Computed values

| Formula | Symmetry | System | Method | Remark | Result | measured |
|---|---|---|---|---|---|---|
| Pb₂HfSnO₆ | P4/mmm | - | AM05 | - | theoretical smallest direct gap 2.431 eV | - |
| Cu₅PtNi₂ | I4/mmm | - | SevenNet-l3i5 (machine-learned potential) | - | formation energy -0.07 eV per atom | - |
| C₁₈H₁₈Br₂N₂O₂ | P1̄ | - | sX-LDA | doubtful | electron effective mass 2.31 electron masses | - |
| Ga₄Al₃InAs₆Sb₂ | Cm | - | PET-OMAD-S (machine-learned potential) | - | formation energy -0.25 eV per atom | - |
| InAl3BAs5 | R3m | - | LDA | - | volume 21.6 Å³ per atom | - |
| RuPt₂Ni₂Co₅ | P4mm | - | PBEsol+SOC | - | density of states within about 0.2 eV of the Fermi level 1.618 states/eV per atom; largest spin moment on one atom 1.799 μB; largest orbital moment on one atom, in size 0.095 μB | - |
| Sr₂AgHgBi₂ | P3m1 | -0.75% biaxial strain parallel to (0001) | MACE-MPA-0 (machine-learned potential) | - | energy relative to the unstrained cell 0.472 meV/atom; mean in-plane stress, positive in tension -0.317 GPa | - |
| LiTiRhSn | F4̄3m | - | MGGAC | - | electron effective mass 0.97 electron masses | - |
| V₂MoTe₆ | P1̄ | - | PET-OMat-S (machine-learned potential) | doubtful: it includes the strain energy of another functional's geometry | formation energy -0.26 eV per atom | - |
| Ta₂MoS₅Se | Cm | applied [100]–[010] shear of +1.5% | r²SCAN+D3(BJ) | - | density of states within about 0.2 eV of the Fermi level 0.582 states/eV per atom; energy relative to the unstrained cell 0.962 meV/atom; shear stress 1.089 GPa | - |
| VPtSe₃Te | Pm | - | r²SCAN+D3(BJ) | - | magnetic moment 0.17 μB per atom | - |
| wurtzite-derived Mg₂PN₃ | - | +0.75% uniaxial strain parallel to [001] | MACE-MPA-0 (machine-learned potential) | - | volume 11.1 Å³ per atom | unstrained Mg2PN3 (Cmc21): volume = 10.87 Å³/atom (diffraction) |
| GST124 (GeSb₂Te₄) | R3̄m | - | r2SCAN | - | theoretical band gap 0.00 eV | - |
| CuInSb | I4mm | - | MACE-MPA-0 (machine-learned potential) | - | formation energy 0.15 eV per atom | - |
| AgFeSnSe₄ | Imma | - | r2SCAN | - | largest spin moment on one atom 1.325 μB | - |
| MoNi7 | P-6m2 | +0.5% biaxial strain in the (0001) plane | PBEsol | - | density of states within about 0.2 eV of the Fermi level 1.164 states/eV per atom; energy relative to the unstrained cell 0.700 meV/atom; mean in-plane stress, positive in tension 2.219 GPa | - |
| CuNbO3 | R-3 | - | EV93 | - | median energy of the optical transitions 2.386 eV | - |
| SnPtSSe₃ | Pm | - | rVV10 | - | shear modulus (Hill average) 24.24 GPa; Young's modulus (Hill average) 61.52 GPa; Poisson's ratio (Hill average) 0.269 | - |
| calcium orthostannate (Ca₂SnO₄) | Fddd | - | r2SCAN | - | volume 15.4 Å³ per atom | Ca2SnO4 (Pbam): volume = 13.02 Å³/atom (diffraction) |
| ScNiGa | P6̄2m | -3% uniaxial strain parallel to [11̄00] | r2SCAN | - | volume 15.3 Å³ per atom | - |
| In₃GaAs₂Sb₂ | P3m1 | - | r2SCAN | - | formation energy -0.25 eV per atom | - |
| Ga₂Al₂AsSb₃ | Pmm2 | ordered variant in Pm | r²SCAN50 | doubtful: it includes the strain energy of another functional's geometry | energy relative to the Pmm2 order 1.026 meV/atom | - |
| Ag₇Al₂ | P3̄m1 | - | PBEsol | - | volume 16.3 Å³ per atom | - |
| Li₂SiWO₆ | R3 | - | r2SCAN | - | bulk modulus 110 GPa | - |
| bismuth antimonate (BiSbO₄) | Cmmm | - | optPBE-vdW | - | onset of strong absorption (10 per μm) 2.038 eV; reflectance at 589 nm 30.51 %; refractive index at 589 nm 3.328; extinction coefficient at 589 nm 0.653; refractive index at 193 nm 2.465; extinction coefficient at 193 nm 1.843 | - |
| CaLaN | P4/nmm | on the lattice of BaLaN | r2SCAN | - | mean distance to the nearest neighbour 2.986 Å; mean distance from the Ca site to its 9 nearest neighbours 4.063 Å | - |
| Mn4N | Pm-3m | +0.8% uniaxial strain along [111] | r2SCAN | doubtful | energy relative to the unstrained cell 0.406 meV/atom; uniaxial stress, positive in tension 1.321 GPa | - |
| Nb₃MnFe₂ | P4/mmm | - | PBEsol | - | bulk modulus 225 GPa | - |
| Fe3CoPdCu | P3m1 | - | LDA | - | density of states within about 0.2 eV of the Fermi level 0.776 states/eV per atom; spin polarisation near the Fermi level -34.90 %; largest spin moment on one atom 2.538 μB; magnetocrystalline anisotropy (positive for an easy axis) -0.044 meV/atom; magnetocrystalline anisotropy per volume (positive for an easy axis) -0.613 MJ/m³; orbital moment of the most magnetic element 0.059 μB | - |
| Pb₂ZnSnS₄ | R3̄m | - | TM | - | density of states within about 0.2 eV of the Fermi level 0.025 states/eV per atom | - |
| Cr₇Pb | I4/mmm | - | r2SCAN | doubtful: it relaxed to a cell whose proportions differ from the given one's by over 8% | formation energy 0.34 eV per atom | - |
| Mo4IrRhCu2 | P4/mmm | - | r2SCAN | - | bulk modulus 260 GPa | - |